BiTeCl (P6<sub>3</sub>mc), uniaxial strain ∥ [0001]: -0.75%
functional: GW (G₀W₀@PBE)
theoretical band gap E<sub>g</sub>: 1.78 eV
observed: BiTeCl (P63mc): band gap 0.77 eV (an absorption edge that doping may raise slightly, at 5 K, by infrared transmission, on thin flakes)

LaCd<sub>3</sub> (Fm-3m), under 3 GPa
functional: DFT-LDA
atomic volume: 22.3 A^3/atom